| formula | space group | case | functional | remark | calculated direct band gap [eV] | observed |
|---|---|---|---|---|---|---|
| tetragonal BeLaOSb | P4/nmm | - | LDA | - | 0.570 | - |
| orthorhombic O4SiSn | Cmmm | (001) in-plane biaxial strain of -1% | LDA | - | 2.660 | - |
| orthorhombic InTaO4 (indium tantalate) | Cmmm | - | PBE0@PBE | - | 5.011 | - |
| cubic Mg3O4Zn | P-43m | (001) in-plane biaxial strain of -1% | LAK | - | 3.416 | - |
| monoclinic CdO4Zn3 | Pm | - | PBE0@PBE | - | 2.708 | CdO4Zn3 (alloy, P63mc): band gap 2.46 eV (film, near-band-edge luminescence) |
| tetragonal Ba3O7Sn2 | I4/mmm | - | HSE06 | - | 3.496 | - |
| Ga4InP3As2 | Cm | - | revTPSS | - | 1.112 | - |
| orthorhombic HfMoO5 | Pmn21 | at 2 gigapascals | PBE | - | 0.693 | - |
| monoclinic Ge4SSe2Te | Pm | +3.6% uniaxial strain parallel to [100] | PBE0@PBE | - | 1.926 | - |
| cubic Y2O3 (yttrium oxide) | Ia-3 | fixed In2O3 cell | HSE06@PBE | - | 6.320 | unstrained Y2O3 (Ia-3): band gap 5.6 eV (approximate) |
| tetragonal KNbO3 (potassium niobate) | P4mm | (001) in-plane biaxial strain of +1.5% | HSE06@PBE | - | 4.109 | - |
| cubic AgBr6K2Sb | Fm-3m | - | PBEsol | - | 1.833 | - |
| hexagonal AlB5P6 | P-62m | at 2 gigapascals | PBE0@PBE | - | 1.447 | - |
| monoclinic Mo3S6Se2W | Cm | - | r2SCAN+rVV10 | - | 1.558 | - |
| rocksalt aluminum nitride | - | sheared by +1.2% between the [001] and [110] axes | GW (G0W0@PBE) | - | 7.067 | AlN (F-43m): smallest direct gap 5.93 eV (film, spectroscopic ellipsometry) |
| AlP (aluminum phosphide) | - | two-dimensional (2D) nanosheet | HSE06@PBE | - | 3.459 | - |
| trigonal GaN2Sc | P3m1 | - | HSE06 | - | 3.122 | - |
| Mo2Se3Te | P3m1 | at 4 GPa | PBE0@PBE | - | 2.321 | Mo2Se3Te (alloy, P63/mmc): optical gap 1.42 eV (1 layer, photoluminescence peak) |
| CdCl2 (cadmium chloride) | - | two-dimensional (2D) nanosheet | HSE06 | - | 5.292 | - |
| rhombohedral BiSbSeTe2 | R3m | - | GW (G0W0@PBE) | doubtful: the gap is so narrow that the bands may be crossed or inverted | 0.125 | - |
| orthorhombic barium iodide | - | - | HSE06@PBE | - | 4.191 | - |
| monoclinic GeN4SiSn | Pm | under biaxial strain of -1.5% in the (100) plane, other dimensions fixed | PBE | - | 1.538 | - |
| orthorhombic O8TiZr3 | C222 | - | PBE | - | 2.933 | - |
| Hf2ZrS6 | C2/m | +3% biaxial strain in the (001) plane, other dimensions held | LDA | - | 0.948 | - |
| monoclinic Al2InN4Sc | P2/m | +2.4% uniaxial strain parallel to [001] | PBE0 | - | 3.840 | - |
| inverse spinel magnesium gallate | Imma | -2.4% uniaxial strain parallel to [010] | PBE+D3(BJ) | - | 2.872 | - |
| ScGe2SbS5 | P3m1 | - | rev-vdW-DF2 | - | 0.836 | - |
| rhombohedral MoSeTe | R3m | (0001) in-plane biaxial strain of +2.4% | LDA | - | 1.166 | - |
| monoclinic Bi2Se3Te3Y2 | Cm | - | r2SCAN+D3(BJ) | - | 1.270 | - |
| trigonal SSeW | P-3m1 | (0001) in-plane biaxial strain of +1.5% | HSE06@PBE | - | 2.011 | SSeW (alloy, P63/mmc): optical gap 1.77 eV (1 layer, micro-photoluminescence peak) |
| monoclinic HfTiO4 (hafnium titanate) | P21/c | - | PBEsol | - | 2.193 | - |
| orthorhombic Cs2Se2Te | Cmc21 | -0.8% uniaxial strain parallel to [010] | r2SCAN0 | - | 2.401 | - |